| crystal | space group | case | measured | functional | remark | result |
|---|---|---|---|---|---|---|
| Pb2H3Cl | P-3m1 | on the lattice of Pb2H3Br | - | HSE | - | onset of strong absorption (10 per μm) 2.560 eV; reflectance at 589 nm 28.83 %; refractive index at 589 nm 3.319; extinction coefficient at 589 nm 0.000; refractive index at 193 nm 1.294; extinction coefficient at 193 nm 2.301 |
| LaHf | Pm-3m | - | - | PET-MAD-S 1.6 (machine-learned potential) | - | volume 28.0 Å³ per atom |
| trigonal Ba2NiAg3Si2 | P3m1 | - | - | HSE | - | bulk modulus 53 GPa |
| monoclinic B6As5Sb | Pm | -3% biaxial strain in the (100) plane | - | DFT-LDA | - | calculated band gap 0.47 eV |
| tetragonal GeSeS | P4/mbm | - | - | DFT-LDA | doubtful: it includes the strain energy of another functional's geometry | energy of formation -0.09 eV per atom |
| orthorhombic Ca3ScNSb2 | Immm | -0.5% uniaxial strain along [010] | - | HSE | - | calculated band gap 0.49 eV |
| trigonal Cd2Mg6S5Te3 | P3m1 | +1% biaxial strain in the (0001) plane | - | GGA-PBEsol | - | volume 27.0 Å³ per atom |
| tetragonal RhPd8 | I4/mmm | - | - | GFN1-xTB (tight binding) | without LO-TO splitting | top optical phonon 164 cm⁻¹ |
| orthorhombic Ga2B4AsSb5 | Pmm2 | - | - | GGA-PBEsol | - | transverse speed of sound in a polycrystal 3.127 km/s; elastic Debye temperature 378.1 K |
| tetragonal ScPt2Ni | I4/mmm | - | - | rev-vdW-DF2 | - | volume 15.0 Å³ per atom |
| Ru5RhPt2 | P3m1 | +2.25% uniaxial strain along [11-20] | - | optB88-vdW | - | density of states within about 0.2 eV of the Fermi level 1.056 states/eV per atom |
| monoclinic C8H18N2O4 | C2/m | at 4 GPa | - | GLLB-SC | - | hole mass (harmonic mean over directions) 1.503 m_e |
| HfSn2SiO8 | Pmmm | - | - | r²SCAN | - | volume 11.2 Å³ per atom |
| monoclinic AsSeCl | P21/m | - | - | vdW-DF2 | - | hole mass (harmonic mean over directions) 1.851 m_e; shear modulus (Hill average) 10.77 GPa; Young's modulus (Hill average) 27.81 GPa; median energy of the optical transitions 3.468 eV; Poisson's ratio (Hill average) 0.291 |
| tetragonal V3Cr2 | I4/mmm | - | - | r²SCAN | - | volume 12.4 Å³ per atom |
| tetragonal Cu3Bi | I4/mmm | - | - | r²SCAN | - | density 10.58 g/cm³; mean distance to the nearest neighbour 2.809 Å; lattice constant a 3.976 Å; lattice constant c 7.935 Å; mean distance from the Cu site to its 12 nearest neighbours 2.810 Å |
| trigonal Hg3Zn3S4Te2 | P3m1 | - | - | PET-OMat-S (machine-learned potential) | - | bulk modulus 46 GPa |
| tetragonal Mn3PtN | P-4m2 | - | - | r²SCAN | - | density of states within about 0.4 eV of the Fermi level 0.422 states/eV per atom; shear modulus (Hill average) 78.79 GPa; Young's modulus (Hill average) 198.9 GPa; elastic constant C11 257.8 GPa; elastic constant C12 69.03 GPa; elastic constant C13 85.29 GPa |
| monoclinic BaSrNH | Cm | +1% biaxial strain in the (010) plane | - | GGA-PBEsol | - | volume 20.7 Å³ per atom |
| monoclinic Pt4RhCu5 | C2/m | - | - | DFT-LDA | doubtful: it includes the strain energy of another functional's geometry | energy of formation -0.05 eV per atom |
| trigonal Cd3Hg2Zn3S8 | P3m1 | - | - | r²SCAN | - | volume 23.3 Å³ per atom |
| L12 Pt3Ag | Pm-3m | +0.5% uniaxial strain along [110] | - | PET-OMAD-S (machine-learned potential) | - | energy relative to the unstrained cell 0.209 meV/atom; uniaxial stress, positive in tension 0.866 GPa |
| tetragonal FePt4Pd4 | I4/mmm | - | - | SOGGA | - | net moment 0.57 μB per atom |
| cubic EuPd3B | Pm-3m | - | volume 14.78 Å³/atom (diffraction) | PET-OMat-S (machine-learned potential) | - | volume 16.7 Å³ per atom |